| crystal | symmetry | system | functional | average volume per atom [Å³/atom] | experimental value |
|---|---|---|---|---|---|
| Nb1 O6 Sc1 Sr2 | P4/mbm | - | r2SCAN meta-GGA | 13.3 | - |
| Au3 Cr1 Pt4 | I4/mmm | - | PET-OMat-S (machine-learned potential) | 16.1 | - |
| Hf1 Ni2 Sb1 | Fm-3m | - | SevenNet-0 (machine-learned potential) | 15.4 | - |
| NpCuPO | P4/nmm | +0.8% uniaxial strain along [001] | PET-OMat-S (machine-learned potential) | 14.6 | unstrained NpCuPO (P4/nmm): volume 14.57 Å³/atom (100 K, diffraction) |
| hexagonal gallium telluride | P63/mmc | - | DFT-LDA | 29.2 | GaTe (C2/m): volume 29.94 Å³/atom (diffraction) |
| Pd2 Si2 Sr1 | P4/nmm | - | PBEsol+U | 18.1 | - |
| Hg3Zn5S5Se3 | P3m1 | -1% biaxial strain in the (0001) plane | MACE-MPA-0 (machine-learned potential) | 23.6 | - |
| Ga2 Se1 Y2 | R-3m | -1.5% biaxial strain in the (0001) plane | r2SCAN meta-GGA | 21.9 | - |